1. Pb2TiNbO6 (P4/mmm), Zr substituting for Ti, 1 in 4: DFT-r2SCAN lattice constant a 4.029 Å, lattice constant c 8.052 Å, mean distance from the doped site to its 6 nearest neighbours 2.076 Å, change in volume per atom 2.063 %
2. In₄GaAsSb₄(100) slab (Imm2), 9.0 Å film: DFT-HSE06 electron affinity 3.82 eV
3. Fe₄Pt₃Ni₅ (P4/mmm), neutral vacant Pt site (Va(Pt)) (next to 8 Fe and 4 Ni), 48-atom cell: DFT-PBEsol density of states within about 0.4 eV of the Fermi level 1.152 states/eV per atom, spin polarisation near the Fermi level -34.37 %, net spin moment of the cell 59.09 μB, largest spin moment on one atom 2.766 μB
4. Pd₅In (R32), neutral vacant Pd site (Va(Pd)) (next to 3 In and 9 Pd), 24-atom cell: DFT-PBEsol density of states within about 0.4 eV of the Fermi level 0.935 states/eV per atom
5. TiSe₂(001) slab (Fd3̄m), 5.0 Å film: r²SCAN+SOC calculated smallest direct gap 0.899 eV [lab value: TiSe2 (P-3c1): band gap 0.15 eV (film, 1 layer, 10 K, ARPES)]
6. ZnAlNO(100) slab (Pca2₁), 13.7 Å film: HSEsol ionization potential 6.25 eV
7. Rb₂KTlI₄ (P2/m), neutral Tl interstitial (Tlᵢ), 32-atom cell: DFT-HSE06 calculated widest gap near the Fermi level 2.018 eV, calculated gap between filled and empty levels 0.911 eV, net spin moment of the cell 1 μB, largest spin moment on one atom 0.201 μB
8. TiNbMnRu(110) slab (P4mm), 10.7 Å film: DFT-HSE06 calculated band gap 0.00 eV